Simulation summary

formula, symmetry, case, functional, result, expt.
MnOs3, "P63/mmc, hexagonal", (20-21) surface, DFT (r2SCAN), surface energy γ 3.1 J/m^2, -
PrPt3In2, Pnma, -, DFT (r2SCAN), rigidity modulus 34 GPa; modulus of elasticity 92 GPa, -
Ti3Ni4As4, "Immm, orthorhombic", (1 0 0) surface, DFT (r2SCAN), surface energy γ 1.2 J/m^2, -
Ti5S4, "I4/m, tetragonal", (1 1 0) surface, DFT (r2SCAN), surface energy γ 0.7 J/m^2, -
ZnB4O7, Cmcm, -, DFT (r2SCAN), ΔEf -2.4 eV per atom, -
NaLiCdO2, "P3m1, trigonal", -, DFT (r2SCAN), volume per atom 12 Å3/atom, -
RbOH, "P21/m, monoclinic", -, hybrid DFT (HSE06), calculated bandgap 4.9 eV, -
Y3InN, "Pm-3m, cubic", compare: mixture, DFT (PBEsol), PBEsol equilibrium volume 21.58 Å3/atom; PBEsol formation energy -1.126 eV per atom, -
HfTa2B4, "Immm, orthorhombic", (0 0 1) surface, DFT (r2SCAN), electron work function 4.1 eV, -
TiMn2Ga5, "I4/mmm, tetragonal", -, DFT (r2SCAN), max. atomic moment 3.14 Bohr magnetons; μ0M 0.59 T; absolute spin polarisation at the Fermi level 20 %; energy change from FM to the most stable non-FM ordering 14 meV per magnetic atom, -
ordered ScSe0.25S0.75, "Cmmm, orthorhombic", -, DFT (r2SCAN), compression modulus 100 GPa, -
La2Co3, Cmce, -, DFT (r2SCAN), max. atomic moment 1.64 Bohr magnetons; μ0M 0.00 T; absolute spin polarisation at the Fermi level 0.00 %; energy change from FM to the most stable non-FM ordering -34 meV per magnetic atom, "ordered moment = 0.35 μB (powder, for Co, neutron diffraction)"